Zn4SeTe3 [Pmm2] by DFT-PBEsol → calculated bandgap energy 0.99 eV
FeSb2S4 [Pnma], at 6 GPa by B3LYP (remark: doubtful: the step to a band edge, which was taken from another method's bands, may not hold here) → calculated bandgap energy 1.60 eV
Au2FeO4Sc [C2/m], (001) biaxial strain, ε = -1% by PBE0 → calculated bandgap energy 2.04 eV
GeO8Si3 [C2] by DFT-r2SCAN → calculated bandgap energy 5.55 eV
KO3Ta [Cmcm] by DFT-HSE06 → calculated bandgap energy 5.66 eV [expt.: KO3Ta (Pm-3m): band gap 3.5 eV (n-type)]
InAlO3 [R32], +3% uniaxial strain along [1-100] by DFT (LDA) → calculated bandgap energy 2.22 eV
MoReS6 [P4/m], at 4 GPa by r2SCAN+SOC → calculated bandgap energy 0.00 eV
tetragonal perovskite BaO3Ti by DFT-PBEsol → calculated bandgap energy 1.82 eV [expt.: band gap 3.3 eV (tetragonal)]
Ta2O5 [Cmmm] by RPBE → calculated bandgap energy 2.08 eV [expt.: Ta2O5 (phase not stated): band gap 3.9 eV]
S5Se3Sn4 [Cm] by HSE06@PBE → calculated bandgap energy 1.19 eV [expt.: SnS1.25Se0.75 (alloy, P-3m1): optical gap 1.71 eV (300 K, piezoreflectance)]
wurtzite AlP [P6_3mc] by r2SCAN+D3(BJ)-ATM → calculated bandgap energy 2.29 eV [expt.: AlP (F-43m): band gap 2.45 eV (300 K, indirect absorption edge)]
Bi3SbSe3Te3 [Cm] by HSE06@PBE → calculated bandgap energy 0.84 eV
MoN2Zr [P-3m1], at p = 2.5 GPa by revTPSS → calculated bandgap energy 0.00 eV
Ag2Br4Cl2Sn [I4/mmm] by DFT-HSE06 → calculated bandgap energy 2.27 eV
HfZrS2Se2 [P3m1] by r2SCANh → calculated bandgap energy 1.23 eV
Ba2ZrTiO6 [Amm2], +2% biaxial strain in the (100) plane, other dimensions held by HSEsol → calculated bandgap energy 4.37 eV [expt.: unstrained Ba2ZrTiO6 (alloy, Pm-3m): band gap 3.3 eV (diffuse reflectance)]